1. rhombohedral bismuth telluride (Bi₂Te₃) [R3̄m, no. 166], 2D form, 3 layers: HSE06@PBE ionisation energy 5.02 eV; vs experimental value: Bi2Te3 (R-3m): ionisation energy = 5.3 eV (photoemission threshold)
2. orthorhombic AgCuAs₂Te₂ [Pmn2₁, no. 31], bromine at the tellurium position (Br_Te) (next to 3 Ag and 1 As), 1 in 8: AM05 near-Fermi-level density of states (DOS, window half-width ≈ 0.4 eV) 0.297 states/eV per atom
3. RhCo [P-6m2]: PET-OMat-S (machine-learned potential) (remark: without LO-TO splitting) highest optical phonon frequency at Γ 256 1/cm
4. K4ZnP2 [R-3m], neutral Zn vacancy, 28-atom cell: PBEsol (remark: doubtful) M_tot per cell 0.250 μB, max. atomic spin moment ms 0.041 μB
5. tetragonal La₃PTe₂ [I4/mmm, no. 139]: PBEsol density of states at the Fermi energy 0.387 states/eV per atom
6. orthorhombic molybdenum cobalt boride (MoCo₂B₄) [Immm, no. 71], (001) face, 18.5 Å film: LDA surface energy σ 2.86 J m⁻²
7. tetragonal calcium manganese iron phosphide (CaMnFeP₂) [I4̄m2, no. 119]: PBEsol near-Fermi-level density of states (DOS, window half-width ≈ 0.2 eV) 0.875 states/eV per atom
8. (110) L10 FePd surface, 5.7 Å film: BLYP near-Fermi-level density of states (DOS, window half-width ≈ 0.2 eV) 1.001 states/eV per atom, spin polarisation of the electronic states near the Fermi level -66.46 %, max. atomic spin moment ms 3.222 μB
9. trigonal gold gallium telluride (AuGaTe₂) [P3m1, no. 156], (112̄0) face, 8.8 Å film: LDA nearest-neighbor distance averaged over all atoms 2.611 angstrom, separation of the film's two opposite outermost atomic planes 7.824 angstrom, minimum nearest-neighbour distance 2.538 angstrom
10. cubic Cs₂SnBr₆, selenium at the bromine position (Se_Br), 4.17% Se: PBE+D3(BJ) M_tot per cell 1 μB, max. atomic spin moment ms 0.835 μB
11. AgCu7PbN3 [Cm], far pair: LDA (remark: doubtful: it includes the strain energy of another functional's geometry) E_int of the pair (< 0 for attraction) -0.740 eV
12. orthorhombic intermetallic CoAuIn₂ [Cmmm, no. 65]: r2SCAN near-Fermi-level density of states (DOS, window half-width ≈ 0.4 eV) 0.402 states/eV per atom, spin polarisation of the electronic states near the Fermi level -27.94 %
13. trigonal indium gallium aluminum selenide (In₂Ga₅AlSe₈) [P3m1, no. 156], mercury at the gallium position (Hg_Ga) (site 5 of 5), 1 in 20: r2SCAN+D4 (remark: doubtful: the moment doesn't fit the electron count, so bands are partly filled on this k-mesh) calculated max. energy gap near EF 0.770 eV, calculated occupied-unoccupied gap 0.000 eV
14. orthorhombic CsRbAs₂O₄ [Pmc2₁, no. 26]: PBE+D3(BJ) E_form -1.52 eV atom⁻¹
15. orthorhombic Cd₂Hg₂S₃Se [Pmm2, no. 25]: Stillinger-Weber (force field) polycrystalline shear modulus in the Voigt-Reuss-Hill approximation 30.13 GPa, aggregate Young's modulus Y (VRH) 77.68 GPa, Poisson's ratio (Hill) 0.289, vL (polycrystal) 3.960 km/s, polycrystalline transverse sound velocity 2.157 km/s, elastic-constant Debye temperature TD 242.8 K
16. monoclinic BiSbTe₃ [P2/m, no. 10], 2D form, 2 layers: PBE0@PBE ionisation energy 5.14 eV
17. scandium lutetium oxide (ScLuO₃), (001)-oriented film, about 12 Å thick (on the ordered crystal's own axes): PW91 calculated band-gap energy 3.87 eV
18. Ag2CuSn [Pmn21]: vdW-DF (remark: doubtful: it includes the strain energy of another functional's geometry) E_form 0.20 eV atom⁻¹
19. orthorhombic hafnium zirconium nitride (HfZr₃N₄) [Cmmm, no. 65]: PBEsol near-Fermi-level density of states (DOS, window half-width ≈ 0.4 eV) 0.330 states/eV per atom
20. GaAl3PAs3 [R3m], (11-20) surface, 8.0 Å film: PBE+D3(BJ) calculated band-gap energy 1.22 eV
21. NbSSe [Pm], neutral Nb vacancy (next to 4 S and 2 Se), 36-atom cell: GFN1-xTB (tight binding) near-Fermi-level density of states (DOS, window half-width ≈ 0.4 eV) 0.907 states/eV per atom
22. orthorhombic intermetallic Ni₄CuAuIn₆ [Immm, no. 71]: PBE mixing energy relative to Ni₂AuIn₃ and Ni₂CuIn₃ in the Cmmm structure 5.707 meV per atom
23. rhombohedral potassium bismuth sulfide (KBiS₂) [R3̄m, no. 166]: r2SCAN atomic volume 27.3 Å^3/atom; vs experimental value: volume = 27.18 Å³/atom (293 K, diffraction)
24. Co2Ni2AlIn3 [I4mm]: PBEsol E_form -0.12 eV atom⁻¹